Zr4CN3 (Pmmm) by TM => formation energy -1.69 eV/atom
1T-palladium diselenide (No. 164), uniaxial strain ∥ [0001]: +1% by HSE06 => density of states within about 0.2 eV of the Fermi level 0.288 states/eV per atom, mean Fermi velocity 4.995 10⁵ m/s, energy relative to the unstrained cell -0.015 meV/atom, uniaxial stress, positive in tension 0.065 GPa
Sc6Ga2N (Fm-3m), -0.5% biaxial strain in the (001) plane by PBEsol => resistivity from phonons at 300 K (in the basal plane) 49.51 μΩ cm, resistivity from phonons at 300 K (along c) 49.48 μΩ cm, electron-phonon coupling constant λ 0.272, electrons' mean free path at 300 K 4.997 nm
HgSnSeTe (No. 156) by PET-OMat-S (machine-learned potential) => formation energy -0.17 eV/atom
10H-zinc monosulfide, biaxially strained by +1.5% in the (11-20) plane, cell otherwise fixed by r2SCAN (remark: without LO-TO splitting) => highest zone-center phonon frequency 330 cm-1; vs observed: unstrained ZnS (F-43m): highest zone-centre phonon = 278 cm⁻¹ (at 16 K, by Raman scattering)
hcp elemental magnesium by r²SCAN+D3(BJ) => resistivity times mean free path, ρλ (in the basal plane) 10.78 10⁻¹⁶ Ω m², resistivity times mean free path, ρλ (along c) 9.964 10⁻¹⁶ Ω m²
MgAg2SiSe4 (I-4) by r²SCAN+rVV10 => formation energy -0.60 eV/atom
CsScSeTe (No. 160) by PET-OMat-S (machine-learned potential) (remark: without LO-TO splitting) => highest zone-center phonon frequency 238 cm-1
ordered Cd<sub>0.5</sub>Hg<sub>0.5</sub>S<sub>0.25</sub>Se<sub>0.5</sub>Te<sub>0.25</sub> (No. 5) by Stillinger-Weber (force field) => bulk modulus 52 GPa
Mo<sub>5</sub>IrAl<sub>2</sub> (No. 115) by PBEsol (remark: without LO-TO splitting) => highest zone-center phonon frequency 366 cm-1
Al<sub>3</sub>NP<sub>2</sub> (No. 44), pressurized to 5 GPa by HSE06 => volume 15.8 Å³/atom
VRu<sub>2</sub>Zn (No. 123), pressurized to 4 GPa by PBEsol => volume 12.9 Å³/atom
face-centered cubic platinum by OFR2 => volume 15.1 Å³/atom; vs observed: volume = 15.08 Å³/atom (diffraction)
Cd3STe2 (Imm2), -1% biaxial strain in the (001) plane by HSE06 => theoretical smallest direct gap 1.345 eV, energy relative to the unstrained cell 0.900 meV/atom, mean in-plane stress, positive in tension -0.457 GPa
LaWO4 (Cmmm) by r2SCAN => elastic Debye temperature 363.1 K
wurtzite magnesium selenide (No. 186) by PBE0 => theoretical band gap 4.33 eV; vs observed: MgSe (zinc blende, F-43m): band gap = 4.05 eV (300 K)